Calculated properties

| crystal | symmetry | system | method | remark | result | experiment |
|---|---|---|---|---|---|---|
| InTa3O9 | P21/m | - | HSE06 hybrid DFT | - | computed electronic band gap 4.5 eV | - |
| tetragonal cobalt aluminum germanide (Co5Al4Ge) | P4/mmm | - | DFT (PBEsol) | - | volume per atom 11 Å^3/atom | - |
| monoclinic barium hexaselenodiphosphate(IV) (Ba2P2Se6) | P2_1/c | - | r2SCAN meta-GGA | - | formation energy from the elements -1.2 eV per atom | - |
| orthorhombic calcium indium bromide (CaInBr3) | Cmcm | - | perturbation theory (r²SCAN) | - | clamped-ion permittivity ε_∞ used for AMSET transport calculations 3.9 | - |
| B2 YAg | - | - | r²SCAN+rVV10 | - | formation energy from the elements -0.3 eV per atom | formation enthalpy = -53.6 kJ/mol |
| Mn3Cu13 | Im-3m | (111) surface | r2SCAN meta-GGA | - | surface energy γ 1.5 J/m^2 | - |
| Li7TaO6 | R3 | - | HSE06 hybrid DFT | - | computed minimum vertical gap between the valence and conduction bands 6.35 eV; computed band-gap energy (incl. SOC) 6.08 eV | - |
| monoclinic C3 Hf8 N2 | C2/m | - | r2SCAN meta-GGA | - | density ρ 12.88 g/cm3; decomposition energy ΔE_d (compound minus competing phases) 18 meV atom⁻¹; E_coh per atom 7.61 eV per atom; total DOS at the Fermi energy 0.37 per eV per atom | - |
| TaV2C | Cmcm | - | r2SCAN meta-GGA | - | density ρ 9.71 g/cm3; decomposition energy ΔE_d (compound minus competing phases) 92 meV atom⁻¹; E_coh per atom 6.63 eV per atom; total DOS at the Fermi energy 0.56 per eV per atom | - |
| rhombohedral strontium niobium oxide (Sr6Nb7O21) | R-3 | - | r2SCAN meta-GGA | - | r.m.s. velocity on the Fermi surface 5.72 10⁵ m/s; plasma frequency along the a axis 3.76 eV; ω_p,b 3.76 eV; intraband plasma frequency for c-axis polarisation 3.68 eV | - |
| γ-trizinc bis(orthophosphate) | - | temperature: 300 | r2SCAN meta-GGA | - | c-axis phonon thermal conductivity κ_ph at T = 300 K (Boltzmann transport equation, r²SCAN meta-GGA) 1.67 W/(m·K) | - |
| monoclinic Cl1 In1 S1 | P2_1/c | - | r²SCAN+rVV10, at 300 K with vibrations | - | vibrationally corrected r²SCAN volume at 300 K 24.99 Å^3/atom | - |
| tetragonal Ge4 S1 Th5 | I4/m | - | r2SCAN meta-GGA | - | magnetic moment 0.0 μB/atom | - |
| monoclinic lanthanum tungsten oxide (La2W2O9) | P2_1/c | - | r²SCAN+U | without LO-TO splitting | top zone-centre optical mode 885 1/cm | - |
| orthorhombic Tb-Os-Al compound Tb2Os2Al | Immm | - | r²SCAN, for the best-conducting or the mean polarisation | above a zero of ε1 at 2.68 eV that is too damped to count | energy of the lowest-lying plasmon mode for the most conducting or the mean polarization 15.63 eV | - |
| tetragonal lutetium orthoarsenate (LuAsO4) | I4_1/amd | start: r²SCAN | GW (G0W0 from r²SCAN) | - | computed electronic band gap 7.0 eV | - |
| cubic Ti-V-Pd compound Ti2VPd | Fm-3m | - | r2SCAN meta-GGA | - | compression modulus 137 GPa | - |
| monoclinic Mg2 O8 Te3 | C2/c | - | a photodiode's simulation (drift-diffusion, with HSE06's gap and AMSET on r²SCAN's bands) | - | photodiode 3 dB bandwidth 0.69 GHz; bandwidth-efficiency product (BEP) 0.69 GHz; saturation current density J_sat 114.0 A/cm²; quantum efficiency η at λ = 248 nm 100 % | - |
| Zr3GeO8 | I-42m | - | r²SCAN+rVV10 | - | formation energy from the elements -3.3 eV per atom | - |
| tetragonal barium lanthanum platinum oxide (BaLa2PtO5) | P4/mbm | - | r2SCAN meta-GGA | - | maximum directional lattice thermal conductivity at 300 K from the Boltzmann transport equation with r2SCAN 2.76 W/(m·K) | - |
| orthorhombic copper germanium sulphide (Cu2GeS3) | Imm2 | - | r2SCAN meta-GGA | - | computed electronic band gap 0.0 eV | Cu2GeS3 (Cc): band gap = 1.65 eV (powder, 295 K, quantum-efficiency edge) |
| tetragonal F1 Na5 Nd4 O16 Si4 | I-4 | - | r²SCAN+rVV10 | 4f moments left out | magnetic moment 0.0 μB/atom | - |
| cubic magnesium dioxide (MgO2) | Pa-3 | - | HSE06 hybrid DFT | - | computed electronic band gap 6.3 eV | MgO2 (Pa-3): optical gap = 4.41 eV (nanostructure, UV-Vis absorption) |
| orthorhombic zinc beryllium telluride (ZnBe2Te3) | Imm2 | - | r2SCAN meta-GGA | - | magnetic moment 0.0 μB/atom | - |
| ZnInAsTe | R3m | - | r2SCAN meta-GGA | - | density ρ 5.56 g/cm3; decomposition energy ΔE_d (compound minus competing phases) 10 meV atom⁻¹; E_coh per atom 2.72 eV per atom | - |
| orthorhombic neodymium zinc oxide (Nd3ZnO) | Cmcm | - | r2SCAN meta-GGA | 4f moments left out | magnetic moment 0.0 μB/atom | - |
| (011) imiterite Ag2HgS2 surface | - | - | r²SCAN+rVV10 | - | surface energy γ 0.5 J/m^2 | - |
| enargite-type copper(I) tetrathiophosphate | - | - | r²SCAN+rVV10 | - | magnetic moment 0.0 μB/atom | - |
| triclinic Al1 Cu2 In1 S1 Se3 | P1 | - | r2SCAN meta-GGA | - | shear modulus μ 28 GPa; Young's modulus 74 GPa | - |
| LaAg4Ga2 | Cmmm | - | r2SCAN meta-GGA | - | magnetic moment 0.0 μB/atom | - |
| tetragonal ordered W0.5Mo0.5 | P4/nmm | - | r2SCAN meta-GGA | - | phonon-limited resistivity at 300 K along the most conductive direction (r2SCAN) 6.13 μΩ cm | - |
| tetragonal Ba3 N2 O1 Zn1 | P4/mmm | temperature: 600 | PET-MAD, anharmonic (SCPH), on a structure that the potential relaxed and DFT didn't | - | static ω_min in the supercell (SCPH, ML potential, T = 600 K) 22 1/cm; static-limit frequency of the lowest-lying mode that doubles the unit cell, from SCPH at 600 K with a machine-learned force field 22 1/cm; lowest static optical phonon frequency at Γ (SCPH, ML potential, 600 K) 57 1/cm; anharmonicity measure σ including zero-point motion at 600 K from SCPH with a machine-learned potential 0.357; MLIP-based SCPH volume V at T = 600 K 22.49 Å^3/atom; F_vib(600 K, SCPH, MLIP) -156.2 meV atom⁻¹ | - |